Crystal  Space group  System  Theory  Remark  Result  experiment
Al₀.₆₇Sc₀.₃₃N (wurtzite), In content 16.7% of cation sites  -  cell and ions relaxed to zero stress, single Al₂₄Sc₁₆In₈N₄₈ SQS cell  r²SCAN  not checked against measurements  cell length a 3.330 Å; c-axis lattice constant 5.155 Å  -
Ga-doped layered hexagonal Al₀.₈₃Sc₀.₁₇N (50% of cation sites, layers held flat)  -  cell and ions relaxed to zero stress, single Ga₂₄Al₁₆Sc₈N₄₈ SQS cell  LDA  -  cell length a 3.350 Å; c-axis lattice constant 4.399 Å  -
anatase-type TiO₂ containing 1 oxygen vacancy and 1 Ti-site Mg for every 16 formula units  -  stress-free Pm cell, most stable ordering found, in the frame of the ideal anatase cell with a ≤ b  LDA  not checked against measurements  a-axis length 3.732 Å; cell parameter along the b axis 3.762 Å; c lattice parameter 9.589 Å; formula unit volume Vfu 33.66 Å^3; maximum deviation of the cell angles from 90° 0.3 deg  -
(001) TiO₂/GeO₂ SL (anatase)  -  1/1 cation monolayers per period, unstressed, I-4m2 phase, axes as in the undistorted anatase cell, a ≤ b  PBEsol  not checked against measurements  a-axis length 3.700 Å; cell parameter along the b axis 3.700 Å; c lattice parameter 9.674 Å; formula unit volume Vfu 33.10 Å^3  -
w-Al₀.₈₃₃Yb₀.₁₆₇N with a 180° domain wall on (11-20)  -  armchair polarity-inversion boundary, single sample of random alloy occupancy over 240 sites  r2SCAN+rVV10  -  cell length a (monodomain) 3.213 Å; monodomain lattice parameter c 5.053 Å  -
Al₀.₆₇Sc₀.₃₃N (wurtzite), B content 8.33% of cation sites  -  film orientation (0001), -1% biaxial strain, Al₂₈Sc₁₆B₄N₄₈ simulation cell, one quasi-random structure  r2SCAN+rVV10  not checked against measurements  cell length a 3.213 Å; c-axis lattice constant 4.981 Å  -
wurtzite Al₀.₆₇Sc₀.₃₃N:O with 6.25% anion-site substitution and 2.08% of cation sites vacant for charge compensation  -  cell and ions relaxed to zero stress, single Al₃₁Sc₁₆N₄₅O₃ SQS cell  PBEsol  not checked against measurements  cell length a 3.269 Å; c-axis lattice constant 4.980 Å  -
SrTiO₃-based perovskite alloy with 3 La on the Sr sublattice and 3 Al on the Ti sublattice per 8 formula units  -  P1, one SQS, σij = 0, pseudocubic frame with a ≤ b ≤ c  r2SCAN+rVV10  not checked against measurements  a-axis length 3.840 Å; cell parameter along the b axis 3.840 Å; c lattice parameter 3.877 Å; formula unit volume Vfu 57.18 Å^3; average bond angle at anions shared by neighboring octahedra 171.0 deg  -
Nd-doped rutile TiO₂ with 2 Nd replacing Ti and 1 O vacancy per 12 formula units  -  lowest-energy config. found, stress = 0, SG P1, ideal rutile axes, a ≤ b  PBEsol  not checked against measurements; the rutile cell is partly reconstructed; the rutile cell can't hold a distortion that may lower it  a-axis length 4.547 Å; cell parameter along the b axis 4.653 Å; c lattice parameter 3.153 Å; formula unit volume Vfu 33.19 Å^3; maximum deviation of the cell angles from 90° 4.1 deg  -
WCoP  Pnma, No. 62  b is the shortest and c the longest lattice vector  r²SCAN  -  cell length a 5.752 Å; unit-cell edge length b 3.729 Å; c lattice constant 6.682 Å  -
polar orthorhombic (Pca21) ZrO2 with Gd on 3.12% of the cation sites, Ga on 3.12% of the cation sites and compensating vacancies on 1.56% of the O sites  -  stress-free, one quasi-random Zr30GdGaO63 cell  PBEsol  not checked against measurements  cell length a 5.251 Å; unit-cell edge b 5.061 Å; c-axis lattice constant 5.086 Å  -
delta′-Al3Li  Pm-3m  -  PBEsol  -  cell length a 4.000 Å  a = 4.01 Å (δ' (L12))
NiAs-type rhodium monotelluride  -  -  r²SCAN  -  cell length a 4.0216 Å; c lattice constant 5.7077 Å  a = 3.99, c = 5.66 Å (NiAs type, X-ray diffraction)
Heusler LuPd₂In  Fm-3m, No. 225  -  PBEsol  -  cell length a 6.615 Å  a = 6.635 Å (powder X-ray diffraction)
GaN (wurtzite), Gd content 8.33% of cation sites  -  cell and ions relaxed to zero stress, single Ga₄₄Gd₄N₄₈ SQS cell  PBEsol  not checked against measurements  cell length a 3.239 Å; c-axis lattice constant 5.228 Å  -
w-Al₀.₇₉₆La₀.₂₀₄N with a 180° domain wall on (10-10)  -  IDB* zigzag wall, one random alloy configuration, 216-site supercell  r2SCAN+rVV10  -  cell length a (monodomain) 3.280 Å; monodomain lattice parameter c 5.228 Å  -